DFT results

Task: estimate the r2SCAN meta-GGA result for BaCu2O2 in I41/amd (-3% biaxial strain in the (100) plane).
Answer: hole conductivity effective mass (directional harmonic mean) 0.841 m_e, strain-induced change in total energy 15.59 meV/atom and avg. in-plane stress (+ = tension) -5.137 GPa

Q: What does PBE+D3(BJ) give for WMoS4 in P-6m2 (-2% biaxial strain in the (0001) plane)?
A: The cell volume per atom is 16.8 Å³/atom.

Q: What does GGA-PBE give for CuSrLaTeO6 in F-43m (remark: without LO-TO splitting)?
A: The ω_max(Γ) is 542 1/cm.

Q: What does r2SCAN meta-GGA give for Al3Ga2P2As3 in Cm?
A: The hole conductivity effective mass (directional harmonic mean) is 0.254 m_e.

Task: estimate the GGA-PBE result for Rb2TeCl3Br3 in R3m (+4.5% uniaxial strain along [11-20]).
Answer: theoretical E_g (direct) 2.417 eV

Measurements on unstrained NiAl (Pm-3m) find a volume of 11.96 Å³/atom (diffraction).
Task: estimate the EAM (force field) result for B2 NiAl in Pm-3m ((111)-plane biaxial strain: +1.5%).
Answer: cell volume per atom 11.6 Å³/atom

Q: What does GGA-PBE give for Li2TaNbO6 in P4/m (at 5 GPa)?
A: The volumetric strain is -3.153 %.

Task: estimate the DFT-LDA result for CdSiSb2 in R3m.
Answer: cell volume per atom 29.9 Å³/atom

In the lab, HgTe (zinc blende, F-43m) shows a highest zone-centre phonon of 116 cm⁻¹ (film, 1.5 K, resonant Raman scattering).
Q: What does PBE+D3 give for cubic mercury(II) telluride in F-43m (pressurized to 4 GPa) (remark: without LO-TO splitting)?
A: The ω_max(Γ) is 132 1/cm.

Task: estimate the GGA-PBEsol result for AlCo3 in P-6m2 (at 20 GPa).
Answer: electronic DOS in a window of about ±0.4 eV centered on the Fermi energy 0.814 states/eV per atom and maximum local spin moment 1.521 μB

Task: estimate the GGA-PBEsol result for HfZrO4 in Pc (-2.4% biaxial strain in the (001) plane, other dimensions held) (remark: doubtful).
Answer: electron effective mass 1.24 m_e

Task: estimate the GGA-PBE result for a 2D slab of gallium(III) antimonide.
Answer: ⟨d_NN⟩ 2.570 Å, thickness between the outermost atoms 0.000 Å, lattice constant a 4.451 Å and mean distance between the antimony site and the 3 closest atoms 2.570 Å

Q: What does GGA-PBEsol give for half-Heusler PdScSb ((110)-plane biaxial strain: +0.75%)?
A: The strain-induced change in total energy is 1.312 meV/atom and the avg. in-plane stress (+ = tension) is 1.420 GPa.

Task: estimate the r2SCAN meta-GGA result for Sn3Ge3N8 in R-3m.
Answer: theoretical E_g (direct) 0.941 eV

Q: What does GGA-PBE give for a 2D slab of InBiBr6?
A: The ionization energy is 7.07 eV.

Task: estimate the MACE-MPA-0 (machine-learned potential) result for Bi2ZrZn4As2 in P4/mmm.
Answer: cell volume per atom 23.5 Å³/atom

Task: estimate the GGA-PBE result for Co9Li5As7 in P-6.
Answer: maximum local spin moment 0.010 μB

Task: estimate the GGA-PBE result for ZrAl2BaO6 in R32 (pressurized to 6 GPa).
Answer: cell volume per atom 10.8 Å³/atom

Task: estimate the vdW-DF result for HAsTe3 in R-3.
Answer: theoretical bandgap 0.00 eV

Q: What does r2SCAN+D3(BJ) give for AlB5N6 in P-62m (uniaxially strained by +3% along [1-100], zero transverse strain)?
A: The ⟨d_NN⟩ is 1.493 Å, the shortest B–X distance (X in the first shell) is 1.423 Å and the maximum first-shell bond length around boron is 1.538 Å.

Q: What does PET-OMAD-S (machine-learned potential) give for In3AlO6 in R3?
A: The cell volume per atom is 11.6 Å³/atom.

Experiment gives Sb2Se3 (Pnma) a bulk modulus of 30 GPa (powder, pressure-volume equation of state).
Q: What does optB88-vdW give for rhombohedral diantimony triselenide in R-3m?
A: The bulk modulus is 40 GPa.

Q: What does GGA-PBE give for Sn2HfO6 in P-3m1?
A: The formation energy from the elements is -2.05 eV/atom.

Q: What does r2SCAN meta-GGA give for Pb3Zr2O7 in I4/mmm?
A: The cell volume per atom is 15.1 Å³/atom.

Q: What does GGA-PBE give for Zr2WGe6 in C222 (+4.5% shear strain between [100] and [010])?
A: The theoretical bandgap is 0.00 eV.

Task: estimate the GGA-PBE result for 2H-aluminium nitride ((10-10)-plane biaxial strain: -0.5%).
Answer: hole conductivity effective mass (directional harmonic mean) 0.663 m_e, strain-induced change in total energy 0.696 meV/atom and avg. in-plane stress (+ = tension) -1.993 GPa

Q: What does GGA-PBEsol give for CdMg2O3 in Immm ((001)-plane biaxial strain: -1.5%)?
A: The hole conductivity effective mass (directional harmonic mean) is 1.216 m_e, the strain-induced change in total energy is 4.918 meV/atom and the avg. in-plane stress (+ = tension) is -4.743 GPa.

Q: What does GGA-PBE give for MgCo2Sn2S2 in C2/m (-4.5% biaxial strain in the (001) plane, other dimensions held)?
A: The electronic DOS in a window of about ±0.2 eV centered on the Fermi energy is 0.513 states/eV per atom, the maximum local spin moment is 0.000 μB, the strain-induced change in total energy is 40.78 meV/atom and the avg. in-plane stress (+ = tension) is -9.158 GPa.

Task: estimate the MACE-MPA-0 (machine-learned potential) result for SnZrO4 in P-4m2.
Answer: cell volume per atom 11.8 Å³/atom

Task: estimate the GGA-PBE result for Ca2Mg4AsBi3 in Cm ([001] axis strained uniaxially by -2.4%).
Answer: electron effective mass 0.06 m_e

Task: estimate the MACE-MPA-0 (machine-learned potential) result for Sc2CO in R-3m (+0.8% biaxial strain in the (0001) plane).
Answer: strain-induced change in total energy 2.061 meV/atom and avg. in-plane stress (+ = tension) 3.382 GPa

Task: estimate the r2SCAN meta-GGA result for a sheet of NbSe2.
Answer: work function Φ 5.70 eV